Simulation summary

compound; symmetry; system; experimental value; theory; remark; result
NbRuO4; Cmmm; on the lattice of NbGeO4; -; r²SCAN; -; magnetic moment 0.20 μB/atom
Sc₃S₄; C2/m; -; -; PET-OMat-S (machine-learned potential); -; formation energy from the elements -1.95 eV atom⁻¹
V2RhPd; P4/mmm; -; -; GGA-PBEsol; -; formation energy from the elements -0.31 eV atom⁻¹
Pb₄V₃O₁₀; I4/mmm; -; -; GGA-PBEsol; doubtful; formation energy from the elements -1.87 eV atom⁻¹
MnPd₄Cu₃Ni; Fmm2; at 6 GPa; -; r²SCAN; -; magnetic moment 0.60 μB/atom
YPt₅As; P4/mmm; -; -; PET-OMat-S (machine-learned potential); -; V/N 17.4 Å^3/atom
IrCo₅Al₆; Cmmm; -; -; HSE06; -; theoretical E_gap 0.00 eV
TiNbPt₃Al₃; Pmm2; -; -; GGA-PBEsol; -; formation energy from the elements -0.66 eV atom⁻¹
BaPb₂Te₃; P-3m1; -; -; AM05; -; direction-averaged hole mass mh (harmonic mean) 0.282 m₀
Ru₆In₅Sn; Cmmm; -; -; v2-sregTM; -; average DOS within approximately ±0.4 eV of the Fermi level 0.972 states/eV per atom
Nb₄O₅; P4₂/nmc; -; -; GGA-PBEsol; -; "reflectance (589 nm) 44.59 %; n(589 nm) 4.301; n(193 nm) 1.961; optical constant k at λ = 193 nm 1.271"
rorisite (CaFCl); -; +1.2% biaxial strain in the (001) plane; unstrained CaFCl (P4/nmm): a = 3.894, c = 6.818 Å (diffraction); HSE06; -; "unit-cell parameter a 3.930 angstrom; cell length c 6.792 angstrom; ρ 2.993 g cm⁻³; mean nearest-neighbor separation 2.572 angstrom; shortest bond length from Cl to its first coordination sphere 2.989 angstrom; maximum first-shell Cl–neighbour separation r_max 3.404 angstrom"
zinc-blende HgSe; F-43m; -; -; vdW-DF3-opt1; -; ΔE relative to P63/mmc -105.4 meV per atom
V₂MoO₈; Cmm2; -1.5% uniaxial strain along [100]; unstrained V2MoO8 (Cmm2): volume 13.18 Å³/atom (diffraction); PET-MAD-S 1.6 (machine-learned potential); -; V/N 13.3 Å^3/atom
In2AlGaSe4; P1; -; -; GGA-PBEsol; -; "strong optical absorption onset E_onset at 10 μm⁻¹ 1.687 eV; reflectance (589 nm) 39.87 %; n(589 nm) 4.119; optical constant k at λ = 589 nm 1.094; n(193 nm) 1.514; optical constant k at λ = 193 nm 1.986"
Ta₃Nb₅N₈; P-6m2; P-6m2 order with 19% unlike pairs; -; MACE-MPA-0 (machine-learned potential); -; bulk modulus B 405 GPa
Mg₂ScNi₉; R-3m; +2% biaxial strain in the (0001) plane, other dimensions held; -; PET-OMat-S (machine-learned potential); -; "elastic strain energy 10.22 meV per atom; ⟨σ∥⟩ (tension positive) 6.043 GPa"
WC-type MoC; -; -; -; GGA-PBEsol; -; "average DOS within approximately ±0.2 eV of the Fermi level 0.211 states/eV per atom; average Fermi velocity 5.693 10⁵ m/s"
Rb2SiAsP; Ima2; on the lattice of K2SiAsP; -; LAK; -; electron effective mass 0.68 m₀
Mg5Zr4; I4/mmm; +1% biaxial strain in the (110) plane; -; GGA-PBEsol; -; V/N 22.4 Å^3/atom
LaCoGe; P4/nmm; -2.25% biaxial strain in the (001) plane, other dimensions held; -; r²SCAN; doubtful: it relaxed to a cell whose proportions differ from the given one's by over 8%; "average DOS within approximately ±0.2 eV of the Fermi level 0.780 states/eV per atom; spin polarisation near the Fermi level -21.70 %; highest spin moment of any atom 1.155 Bohr magnetons; elastic strain energy 9.400 meV per atom; ⟨σ∥⟩ (tension positive) -2.661 GPa"
Ruddlesden–Popper Sr₃V₂O₇; -; -; a = 3.839, c = 20.25 Å (tetragonal, polycrystal, powder X-ray diffraction); r²SCAN; -; "unit-cell parameter a 3.851 angstrom; cell length c 20.15 angstrom; ρ 5.300 g cm⁻³; mean nearest-neighbor separation 2.090 angstrom"
SiH4; I-43m; -2.4% biaxial strain in the (111) plane, other dimensions held; -; HSE06+D3; -; theoretical Eg (direct) 8.246 eV
TiCo; Pm-3m; -1.2% uniaxial strain along [111]; -; WC; -; "average DOS within approximately ±0.2 eV of the Fermi level 1.153 states/eV per atom; average Fermi velocity 3.209 10⁵ m/s; spin polarisation near the Fermi level 9.08 %; highest spin moment of any atom 0.768 Bohr magnetons; elastic strain energy -8.628 meV per atom; uniaxial stress σ (positive in tension) -2.254 GPa"